Computed values

| crystal | space group | case | functional | remark | result | observed |
|---|---|---|---|---|---|---|
| orthorhombic BaW2P2 | No. 38 | - | DFT-PBE | - | volumetric mass density 7.57 g/cm3; formation energy ΔEcp relative to the most competing phases 34 meV per atom; energy of cohesion 5.68 eV/atom; electronic DOS g(EF) 0.43 per eV per atom | - |
| rhombohedral Cr3SbSe6 | No. 148 | - | r²SCAN+rVV10 | the magnetic order is undecided | total magnetic moment per atom 0.00 μ_B/atom | - |
| rhombohedral CaPbF6 (calcium hexafluoroplumbate) | No. 148 | - | DFT-r2SCAN | - | mean atomic volume 16.9 Å^3/atom | - |
| orthorhombic PdNb2O6 | No. 71 | - | DFT-r2SCAN | - | electronic contribution to the dielectric constant 7.49; frequency of the lowest-lying optical mode -214 cm^-1; highest Γ-point phonon frequency including LO–TO splitting 858 cm^-1 | - |
| rhombohedral KTaN2 | No. 166 | - | r²SCAN+rVV10 | - | total magnetic moment per atom 0.00 μ_B/atom | - |
| orthorhombic LiCaGa | No. 62 | wavelength: 350, thickness: 10 | PBEsol, for the best-conducting or the mean polarisation | - | lowest plasmon energy for the electric field along the most conductive direction or averaged over directions 11.08 eV | - |
| trigonal IrO2 (iridium oxide) | No. 164 | treated as non-magnetic | DFT-r2SCAN | - | mean atomic volume 12.1 Å^3/atom | IrO2 (P42/mnm): volume = 10.68 Å³/atom (diffraction) |
| triclinic KNaSb2S4 | No. 1 | - | DFT-r2SCAN | - | calculated energy gap 1.85 eV | - |